How well do first-principles methods describe Cu3(PO4)2·H2O (C2/c)?

Volume
- calculated, r2SCAN+U: 10.16 Å³/atom
- calculated, DFT-r2SCAN: 10.15 Å³/atom
- lab: 10.33 Å³/atom (diffraction)